{"formula": "fluorinated monoclinic HfO2(-111), with 18.3 F per nm²", "case": "F atom (bonded to C; one of 6 alike) of intact adsorbed hexafluoroacetylacetone (enol), coverage 0.76 per nm²", "xc": "r2SCAN+rVV10", "remark": "the surface is metastable, as it has a lower form; a bond of the surface opens", "bond length F-C [Å]": 1.33, "height above the adsorbate-free surface's top heavy atom [Å]": 2.2}
{"formula": "Al_Pd defect 2.3 Å below the Pd(111) surface", "xc": "rev-vdW-DF2", "remark": "this method missed its lab check on pure metals", "substitution energy (Al taken from solid Al, Pd returned to solid Pd) [eV]": -2.99, "segregation energy (from the like site 4.5 Å deep, negative if this site is favored) [eV]": -0.14}
{"formula": "4H-SiC", "sg": "#186", "case": "gallium-on-silicon substitution neighboring a fluorine-on-carbon substitution, 4H host, defect with charge 0 and Cs point-group symmetry", "xc": "RPBE at r2SCAN's lattice", "bond length F-Si (at the defect) [Å]": 1.672}
{"formula": "c-Si", "case": "interstitial yttrium, total magnetic moment 0 μB for q = +3 and 1 μB for q = +2", "xc": "HSE06 + one-dimensional multiphonon theory", "remark": "other routes probably dominate; such values missed their lab check badly, and real capture can be far faster", "direct multiphonon capture cross-section at 300 K (hole capture at charge +2) [cm²]": 8e-20, "direct multiphonon capture cross-section at 150 K (hole capture at charge +2) [cm²]": 5.4e-21, "direct multiphonon capture cross-section at 450 K (hole capture at charge +2) [cm²]": 3.3e-19, "direct multiphonon capture coefficient at 300 K (hole capture at charge +2) [cm³/s]": 1.2e-12, "activation energy of the capture cross-section near 300 K (hole capture at charge +2) [eV]": 0.10}
{"formula": "gas-phase reaction ZrCp2(OiPr)2 → ZrCp2(OH)(OiPr) + propene", "xc": "transition-state theory on ωB97M(2)//PBE0-D3(BJ)", "remark": "not checked against measurements", "log10 of the high-pressure rate constant in s⁻¹ (200 °C)": -15.4, "log10 of the high-pressure rate constant in s⁻¹ (300 °C)": -10.3, "log10 of the high-pressure rate constant in s⁻¹ (400 °C)": -6.7}
{"formula": "first transition state in the aqueous cleavage of the Si-O bond of Si(CH3)(OH)2-OSiH3 (a cluster model of a low-k organosilicate) by H2SO4", "case": "3 further explicit waters, etchant at 1 mol/L, its parts already together, associative path; at this point: Si-O forms and H transfer", "xc": "ωB97M-V/SMD//B3LYP-D4", "Si-O Wiberg bond order (bond to the leaving group)": 0.69, "intrinsic atomic orbital charge on the central Si [e]": 1.78, "intrinsic atomic orbital charge on the leaving O [e]": -1.00, "Si-O Wiberg bond order (forming bond)": 0.28}
{"formula": "gaseous MoBr3Cl", "xc": "ωB97M-V//ωB97X-D3(BJ)", "remark": "the singlet is spin-contaminated, so the true gap may be twice this", "energy of the singlet relative to the triplet [kJ/mol]": 33.8}
{"formula": "fluorinated α-Al2O3(0001) (15.3 bridging F/nm²) with adsorbed SiF4", "case": "undissociated, 0.73 molecules/nm²", "xc": "r2SCAN+rVV10", "remark": "not checked against measurements", "adsorption energy (negative if bound) [eV]": -0.26}
{"formula": "CuAl2", "sg": "#140", "case": "argon interstitial migration, at the energy maximum along the 3D migration pathway, 4 Al and 2 Cu around Ar, host Al pushed off regular sites", "xc": "r2SCAN", "remark": "rough, from a coarse k-mesh", "relaxation volume [Å³]": 39.3}
{"formula": "the reaction Rh(acac)(CO)2(g) + 1/2 [AlCl3]2(g) + 2 H2(g) → RhAl(s) + CH3CCC(CH3)O(g) + 2 CO(g) + 3 HCl(g) + H2O(g)", "case": "acac: acetylacetonate", "xc": "RPBE//rev-vdW-DF2", "remark": "this method missed its lab check, putting depositions too far uphill", "electronic reaction energy [eV]": 4.14, "reaction free energy with each gas at 1 bar (200 °C) [eV]": 1.28, "reaction free energy with each gas at 1 bar (300 °C) [eV]": 0.72, "reaction free energy with each gas at 1 bar (400 °C) [eV]": 0.16}
{"formula": "gaseous TeCl(NCO)⁻", "case": "doublet, anion of: chloro(isocyanato)tellurium", "xc": "ωB97X-D3(BJ)", "zero-point energy [eV]": 0.350, "lowest harmonic wavenumber [cm-1]": 20, "highest harmonic wavenumber [cm-1]": 2274}
{"formula": "gas-phase dissociation MoCp2Br2 → MoCpBr2 + Cp", "xc": "PBE0-D3(BJ)//ωB97X-D3(BJ)", "remark": "not checked against measurements", "bond dissociation energy at 0 K [eV]": 2.55}
{"formula": "bare non-crystalline InGaZnO4", "case": "O atom (bonded to C, and to Zn of the surface) of intact adsorbed HCOOH, surface coverage 0.86 nm⁻²", "xc": "PBEsol ΔSCF on r2SCAN+rVV10 geometries", "remark": "not checked against measurements; one small patch, and a learned potential made the glass; at best metastable, as a reacted form is lower; less sure, as electrons probably drifted into a level that the hole pulls down", "core-level O 1s binding-energy shift (relative to O bonded to C in gaseous HCOOH) [eV]": -0.07}
{"formula": "monoclinic ZrO2", "sg": "#14", "case": "missing zirconium atom neighboring a missing oxygen atom, charge -3, spin 1/2, on the O site with 3 Zr at a mean 2.09 Å, about C1 symmetry, nucleus: Zr with 6 O at 2.04 to 2.26 Å, with the most spin", "xc": "DD-PBE0 on HSE06 geometries", "remark": "hardly checked against measurements for such a metal; much of the isotropic part may be the PAW potential's error; the isotropic part is numerically unsure by about 3 MHz; the orbital term is left out, and may be large; the isotropic part lacks core polarization", "isotropic ⁹¹Zr hyperfine coupling a [MHz]": -91.0}
{"formula": "the aqueous reaction HBr + S(GeH3)(GeH2OH) → GeH2Br(OH) + SH(GeH3)", "case": "undissociated molecules at 1 mol/L in pure water, no explicit solvent", "xc": "ωB97M-V/C-PCM//B3LYP-D4", "remark": "checked against only a few measurements", "Gibbs energy of reaction at 25 °C [kJ/mol]": -35.1}
{"formula": "reaction Ru(acac)3(g) + 24 H2O(g) → Ru(s) + 15 CO2(g) + 69/2 H2(g)", "case": "acac: acetylacetonate", "xc": "optB88-vdW//rev-vdW-DF2", "remark": "this method missed its lab check, putting depositions too far uphill", "electronic reaction energy [eV]": 11.66, "reaction free energy with each gas at 1 bar (200 °C) [eV]": -7.72, "reaction free energy with each gas at 1 bar (300 °C) [eV]": -10.45, "reaction free energy with each gas at 1 bar (400 °C) [eV]": -13.26}
{"formula": "GaN", "sg": "#216", "case": "shear displacement of 1/6[11-2] across the (111) slip plane, glide-set slip", "xc": "r2SCAN", "slip vector length [Å]": 1.837}
{"formula": "amorphous In2O3", "case": "In atom (bonded to 6 O; 2.72 Å from the defect) (the lower in coupling of 2 such) at interstitial H (charge +1; as a hydroxyl; nearest metals In at 2.7 Å, In at 2.7 Å, In at 2.7 Å, In at 2.8 Å and In at 2.9 Å)", "xc": "LAK on r2SCAN geometries", "remark": "such values missed their lab check, which had only other elements; a learned potential made the glass; the sign means little, as η is near 1", "quadrupole coupling C_Q of ¹¹⁵In [MHz]": -165}
{"formula": "amorphous In-Zn oxide (In:Zn = 1:5)", "case": "O atom (bonded to 1 In and 3 Zn; 2.86 Å from the defect) at an O vacancy (charge 0; the missing O was bonded to 4 Zn; nearest metals Zn at 1.5 Å, Zn at 1.8 Å, Zn at 2.0 Å, Zn at 2.4 Å and Zn at 3.2 Å)", "xc": "r2SCAN", "remark": "not checked against measurements; a learned potential made the glass; with the core hole its sign may differ", "initial-state O 1s binding-energy shift (relative to its element's mean in the defect-free film) [eV]": 0.36, "initial-state O 1s binding-energy shift (relative to the same atom without the defect) [eV]": 0.16}
{"formula": "gas-phase ligand-exchange reaction SiCl4 + Al(C2H5)3 → SiCl3CH2CH3 + Al(C2H5)2Cl", "xc": "r2SCAN-D4//ωB97X-D3(BJ)", "remark": "not checked against measurements", "activation enthalpy at 298 K (from separated reactants, singlet path) [kJ/mol]": 68.0}
{"formula": "non-crystalline Ga2O3", "case": "O atom (neighbours Ga at 1.76 Å (which has 4 O), Ga at 1.84 Å (4 O), Ga at 2.31 Å (5 O); 2.77 Å from the defect) at an O vacancy (charge +2; the missing O was bonded to 3 Ga; nearest metals Ga at 2.1 Å, Ga at 2.4 Å, Ga at 3.0 Å, Ga at 3.2 Å and Ga at 3.5 Å)", "xc": "r2SCAN", "remark": "not checked against measurements; a learned potential made the glass; the structure isn't a minimum in HSE06; includes a lasting rearrangement of the glass; without the cell's charged background, about 0.2 eV higher per unit of positive charge; with the core hole its sign may differ", "initial-state O 1s binding-energy shift (relative to its element's mean in the defect-free film) [eV]": 0.09, "initial-state O 1s binding-energy shift (relative to the same atom without the defect) [eV]": 0.61}
{"formula": "B27-TiB", "measured": "volume 10.67 Å³/atom (diffraction)", "xc": "rev-vdW-DF2", "volume [Å³/atom]": 10.5}
{"formula": "gas-phase dissociative electron attachment e⁻ + Mo(iPrCp)2H → Mo(iPrCp)2 + H⁻", "xc": "PBE0-D3(BJ)//ωB97X-D3(BJ)", "remark": "not checked against measurements", "thermochemical threshold energy at 0 K [eV]": 1.98}
{"formula": "180° wall between polar domains on the (21-30) plane of wurtzite BeO", "case": "at +2% biaxial strain transverse to the polar axis, IDB* domain wall, kink-to-kink distance 2½ cells, step carried by the kinks already present", "xc": "HSE06 on r2SCAN+rVV10 geometries", "remark": "not checked against measurements; small changes of the gap are unreliable", "theoretical band gap (of a single domain, on the supercell's k-mesh) [eV]": 9.21, "theoretical band gap (with the walls, on the supercell's k-mesh) [eV]": 9.12, "valence band edge relative to a single domain's [eV]": 0.06, "conduction band edge relative to a single domain's [eV]": -0.02}
{"formula": "TiN", "sg": "#225", "case": "ledge along [011] on the (100)-oriented surface, (9 -1 1) vicinal model, 13.4 Å terrace width, non-reconstructed one-layer step, energetically preferred edge termination in PBEsol halfway between the chemical potential limits, 3-coordinate N as its lowest-coordinated atom, nitrogen surplus of 0.5 atoms per edge repeat referenced to crystal and terraces", "xc": "LDA on rescaled PBEsol geometries", "remark": "the same calculation in r2SCAN+rVV10 missed its lab check", "step formation energy per period (chemical potentials midway between the pure elements' limits) [meV]": 1123, "step formation energy per length (chemical potentials midway between the pure elements' limits) [meV/Å]": 379.9, "step formation energy per period (Ti-rich, at pure Ti's chemical potential) [meV]": 2212, "step formation energy per period (N-rich, at pure N's chemical potential) [meV]": 34}
{"formula": "Ca-doped polar orthorhombic ZrO2 (Pca2₁) with Ca on 3.12% of cation sites and charge-compensating vacancies on 1.56% of O sites", "case": "(001)-oriented film at 0% biaxial strain, single Zr31CaO63 special quasirandom structure", "xc": "r2SCAN+rVV10", "mean Born effective charge of Ca [e]": 2.55, "mean Born effective charge of Zr [e]": 5.34, "mean Born effective charge of O [e]": -2.67}
{"formula": "amorphous InGaZnO_x (In/Ga/Zn molar ratio 3/1/2)", "case": "O atom (neighbours Zn at 1.95 Å (which has 4 O), In at 2.03 Å (5 O), In at 2.09 Å (5 O)), quenched sample #4, defects: none, rearranged to lower energy, broadening: 1 eV, energy calibration: measured ZnO peak", "xc": "r2SCAN with a full core hole", "remark": "such values missed their lab check; a learned potential made the glass", "onset of the O K-edge absorption (where the cross-section reaches 0.25 Mb) [eV]": 531.13, "centroid of the O K-edge absorption (over 528 to 548 eV) [eV]": 538.46, "peak energy of the O K-edge absorption (1st of 3 peaks) [eV]": 532.9, "peak energy of the O K-edge absorption (2nd of 3 peaks) [eV]": 535.8, "peak energy of the O K-edge absorption (3rd of 3 peaks) [eV]": 544.7}
{"formula": "gaseous SiH2(OSiH3)⁺", "case": "singlet, cation of: dihydrido(siloxo)silicon", "xc": "ωB97X-D3(BJ)", "Si-H distance (center to ligand) [Å]": 1.466, "Si-O distance (center to ligand) [Å]": 1.541, "H-Si-H angle (at the central atom) [degrees]": 122, "H-Si-O angle (at the central atom) [degrees]": 119}
{"formula": "BaCu4As2", "sg": "#166", "case": "geometry optimized at the r²SCAN level", "xc": "PBEsol + Boltzmann transport with a constant relaxation time", "remark": "the same calculation in r2SCAN missed its lab check on Hall coefficients for a constant mean free path", "ordinary weak-field Hall coefficient at 295 K (negative if electron-like) (field along a) [×10⁻¹⁰ m³/C]": -7.89, "ordinary weak-field Hall coefficient at 295 K (negative if electron-like) (field along c) [×10⁻¹⁰ m³/C]": 1.16, "ordinary weak-field Hall coefficient at 295 K (negative if electron-like) (averaged over directions) [×10⁻¹⁰ m³/C]": -4.87}
{"formula": "bare W(110) versus amorphous SiO2 with 4.1 OH per nm²", "case": "initial uptake of (cyclopentadienyl)tris(dimethylamido)hafnium after the inhibitor N,N-dimethylaniline (100 Pa; a layer with a one-molecule gap in each cell wherever it stays), precursor at 10 Pa", "xc": "transition-state theory on rev-vdW-DF2//r2SCAN+rVV10 (no better than guessing on published processes)", "remark": "this method missed its lab check on sticking probabilities; first steps on ideal surfaces, not a film's selectivity; one patch of a glass that a learned potential made; the slab has a lower form; this approach missed its lab check on selectivity", "log10 of the uptake rate on W(110) over that on SiO2 (150 °C)": 0.0, "log10 of the uptake rate on W(110) over that on SiO2 (250 °C)": 0.0, "log10 of the uptake rate on W(110) over that on SiO2 (350 °C)": -0.4}
{"formula": "NiSi2P3", "sg": "#44", "case": "crystal structure from r2SCAN, cell edges a, c, b in order of increasing length", "xc": "PBEsol", "ballistic conductance per area (across the (111) plane) [×10¹⁵ S/m²]": 0.286}
{"formula": "gas-phase reaction Si(CH3)3(OCH3) + SiH3NHSiH3 → Si(CH3)3(N(SiH3)2) + CH3OH", "case": "second reactant: a molecular model of an imide bridge; surface modeled: silicon nitride", "xc": "transition-state theory with Eckart tunneling on ωB97M-V//ωB97X-D3(BJ)", "remark": "not checked against measurements", "log10 of the rate constant in cm³ molecule⁻¹ s⁻¹ (100 °C, high-pressure limit)": -38.8, "log10 of the rate constant in cm³ molecule⁻¹ s⁻¹ (200 °C, high-pressure limit)": -34.0, "log10 of the rate constant in cm³ molecule⁻¹ s⁻¹ (300 °C, high-pressure limit)": -30.9, "log10 of the rate constant in cm³ molecule⁻¹ s⁻¹ (400 °C, high-pressure limit)": -28.6}